Computed values

The (221) surface of Y3AlSe6 (space group Cmc21) was studied in r2SCAN+rVV10, where its γ_surf equals 0.65 J/m^2.
Si2S3 (space group Pnma) was studied in r2SCAN+rVV10, where its shear modulus G equals 19 GPa and its tensile modulus equals 46 GPa.
Within r²SCAN, SrZrGeO5 (space group C2/c) is found to have an ε_inf of 3.60, a lowest Γ-point optical vibrational wavenumber of 52 1/cm, a maximum zone-center phonon frequency with LO-TO splitting of 852 1/cm, a lowest polar transverse optical phonon frequency ωTO of 53 1/cm and a zero-frequency birefringence of 1.724.
BaAg(SO4)2 (space group C2/m) was studied in r²SCAN, where its net spin moment equals 0.00 Bohr magnetons per atom.
The (221) face of V3Zn (space group Pm-3n) was studied in GGA-PBEsol, where its work function Φ equals 4.10 eV.
Pd2In3 (space group P-3m1) was studied in r²SCAN, where its ωp,mid/ωp,max (principal values) equals 1, its solar absorptance of a flat surface equals 39 %, its T_vis (daylight, 10 nm thick film) equals 23 %, its LSPR quality factor −ε′/ε″ (λ = 633 nm) equals 0.16, its 633 nm reflectivity equals 59 % and its absolute reflectance anisotropy between polarizations at 633 nm equals 4 points.
Within r²SCAN, the (11-1) face of Al2Ge2O7 (space group C2/c) is found to have a γ_surf of 1.18 J/m^2.
hexagonal Pd2Ge (space group P-62m) was studied in r2SCAN+rVV10, where its volume equals 14.9 Å³/atom.
La2MgZrO6 (space group P21/c) was studied in r2SCAN+rVV10, where its E_form equals -3.66 eV per atom.
The (114) face of Sr3Cu4Ge4 (space group Immm) was studied in r²SCAN, where its γ_surf equals 0.84 J/m^2.
AuAlSe2 (space group I-42d) was studied in HSE, where its HSE06 conduction-band complexity factor equals 0.9, its HSE06 electron effective mass along the lightest direction equals 0.12 m_0, its me* (HSE06, heaviest direction) equals 0.13 m_0, its minimum vertical separation between the two lowest conduction bands near the CBM (HSE06) equals 1.66 eV, its assured n-type complexity factor calculated with the HSE06 hybrid functional equals 0.9 and its assured m*_DOS,e (HSE06) equals 0.12 m_0.
Rb2CdO2 (space group Pbcn) was studied in r2SCAN+rVV10, where its E_form equals -1.29 eV per atom.
Within r²SCAN, NiRh2Zn3 (space group P4/mmm) is found to have a minimum eigenvalue of the electron-phonon resistivity tensor ρe-ph at 300 K of 5.21 μΩ cm, a ratio of the largest to the smallest principal resistivity of 1.42, a phonon-limited resistivity at 77 K from the Ziman formula (r2SCAN) of 0.97 μΩ cm, a phonon-limited (1/ρ)(dρ/dT) at T = 300 K from r2SCAN of 0.358 % per K, a τ_Drude (300 K, r2SCAN) of 27.4 fs and an unscreened plasma frequency ωp from the r²SCAN functional of 5.56 eV.
Within r2SCAN+rVV10, La2Rh2Zn (space group C2/c) is found to have a volume of 21.6 Å³/atom.
Within DD-r2SCANH with spin-orbit coupling, Cs2LiIr(CN)6 (space group Fm-3m) is found to have a theoretical E_gap of 8.41 eV.
Mn4Ta2O9 (space group P-3c1) was studied in r2SCAN+U, where its maximum on-site magnetic moment equals 4.22 Bohr magnetons, its spontaneous magnetization equals 0.00 T and its magnetic energy difference ΔE = E_other − EFM (lowest-energy other order) equals -40 meV per magnetic atom. Measurements on Mn4Ta2O9 (P-3c1) find an ordered moment of 4.8 μB (trigonal corundum-derived, for Mn, 1 K, powder neutron diffraction).
Dy3Ga4 (space group Immm) was studied in r²SCAN, where its volume equals 22.4 Å³/atom.
GaTeCl (space group Pnnm) was studied in HSE, where its theoretical E_gap equals 2.92 eV.
Within r2SCAN+rVV10, the (112) face of TlAgHgSe3 (space group Cm) is found to have a γ_surf of 0.37 J/m^2.
Within r²SCAN, the (211) face of A15 Nb3Al (space group Pm-3n) is found to have a work function Φ of 3.91 eV.
BaSrLaBiO6 (space group P-1) was studied in r²SCAN, where its incompressibility equals 116 GPa.
Within r2SCAN with independent particles and HSE06's gap, at long wavelengths, chalcopyrite MgSiAs2 (space group I-42d) is found to have a long-wavelength birefringence in the independent-particle approximation of 0.024 and a static refractive index in the independent-particle approximation of 2.93.
Within HSE06, with r2SCAN's spin-orbit correction, Rb2WSe4 (space group Pnma) is found to have a theoretical photodiode band gap of 1.97 eV.
Bi2Fe2In2O9 (space group Pbam) was studied in r2SCAN+U, where its incompressibility equals 73 GPa.
La2ZnPdO6 (space group P21/c) (temperature: 300) was studied in Boltzmann equation in the hybrid HSE06, where its average lattice thermal conductivity at 300 K from the Boltzmann transport equation (HSE06) equals 3.89 W m⁻¹ K⁻¹, its smallest principal value of the HSE06 BTE lattice thermal conductivity tensor at 300 K equals 3.27 W m⁻¹ K⁻¹, its ratio of largest to smallest principal lattice thermal conductivity at 300 K from the phonon Boltzmann equation at the HSE06 level equals 1.34, its average fractional linewidth Γ/ω at T = 300 K from the HSE06 phonon BTE equals 2.84 % and its κC/(κP + κC) at 300 K (phonon BTE, HSE06) equals 11.75 %.
Within Eliashberg theory (on r2SCAN's linear response, with PBEsol's spin-orbit correction), NaTl3 (space group I4/mmm) is found to have a clean-limit coherence length (r2SCAN, with any SOC correction) of 80 nm, a λ⟨ω²⟩ of 35.6 meV² and a r2SCAN logarithmically averaged phonon energy ħω_log, with the spin-orbit coupling correction if any of 3.7 meV.
Within r²SCAN, Re2N (space group P-31m) is found to have an E_form of 0.39 eV per atom. Measurements on Re2N (phase not stated) find a formation enthalpy of 0.014 eV/atom (298 K).
The (112) face of ScInS3 (space group I41/amd) was studied in r²SCAN, where its γ_surf equals 0.50 J/m^2.
Within r²SCAN, Sc6S5 (space group C2/m) is found to have a mean imaginary relative permittivity ε″ due to interband transitions in the 800–2500 nm range of 45.4, an average 700–1350 nm optical absorption per particle volume for a small spherical nanoparticle in water of 4.6 μm² per μm³ and an average 400–700 nm optical absorption per particle volume for a small spherical nanoparticle in water of 44.8 μm² per μm³.
Within the spin-polarised Bethe-Salpeter equation (on G0W0's levels from HSE06), MoO(PO4) (space group P4/n) is found to have a lowest crystal-field (d-d) exciton energy calculated with the BSE of 1.33 eV.
Within r²SCAN, CdIn4Sb4Se (space group R3m) (remark: without scattering by electrons) is found to have a lattice thermal conductivity along the a axis at 300 K from the Boltzmann transport equation with r2SCAN of 6.63 W m⁻¹ K⁻¹, a lattice contribution to the thermal conductivity along b at 300 K (Boltzmann transport, r2SCAN meta-GGA) of 6.63 W m⁻¹ K⁻¹, a phonon thermal conductivity along the c axis at 300 K from r2SCAN Boltzmann transport calculations of 6.09 W m⁻¹ K⁻¹, a Tr(κL)/3 of the isotopically pure material at 300 K (BTE, r2SCAN functional) of 6.49 W m⁻¹ K⁻¹ and a r2SCAN-BTE phonon thermal conductivity at 300 K, maximised over all directions of 6.63 W m⁻¹ K⁻¹.
Within r2SCAN with the gap of HSE06, with independent particles, α-quartz-type FePO4 (space group P3121) is found to have a 365 nm k value of the film of 0.00 and a film refractive index at 365 nm of 1.85.